First-principles data

hexagonal Mo₃NbSe₈ (space group P6̄m2) was studied in r2SCAN+D3(BJ), where its density equals 6.739 g/cm³, its mean distance to the nearest neighbour equals 2.544 Å, its lattice constant a equals 3.347 Å, its lattice constant c equals 25.71 Å and its mean distance from the Nb site to its 6 nearest neighbours equals 2.573 Å.

Within PET-OMAD-S (machine-learned potential), triclinic PdInCl₆ (space group P1̄) is found to have a volume of 22.6 Å³ per atom.

Within hybrid DFT (HSE06), monoclinic C₁₃H₁₁Br₂N₂Sb (space group Cm) (2 GPa) is found to have a volume of 11.5 Å³ per atom. Experiment gives C13H11Br2N2Sb (Cm) at ambient pressure a volume of 12.23 Å³/atom (120 K, diffraction).

Within RS-DDH, RbBrCl2 (space group R-3m) (+2% biaxial strain in the (0001) plane) is found to have a theoretical smallest direct gap of 5.376 eV.

Within DFT (r2SCAN), tetragonal Ba₂WCuO₆ (space group I4/mmm) ((001) biaxial strain, ε = +1%) is found to have a largest spin moment on one atom of 0.695 μB, an energy relative to the unstrained cell of 1.973 meV/atom and a mean in-plane stress, positive in tension of 2.395 GPa.

InGa2TeSe2 (space group P3m1) (at 0.5 GPa) was studied in MACE-MPA-0+D3(BJ) (machine-learned potential), where its volume equals 27.5 Å³ per atom.

In6GaP7 (space group R3) was studied in DFT (r2SCAN), where its formation energy equals -0.39 eV per atom.

Within DFT (PBEsol), BaNa2GeSSe3 (space group Cmm2) is found to have a formation energy of -1.12 eV per atom.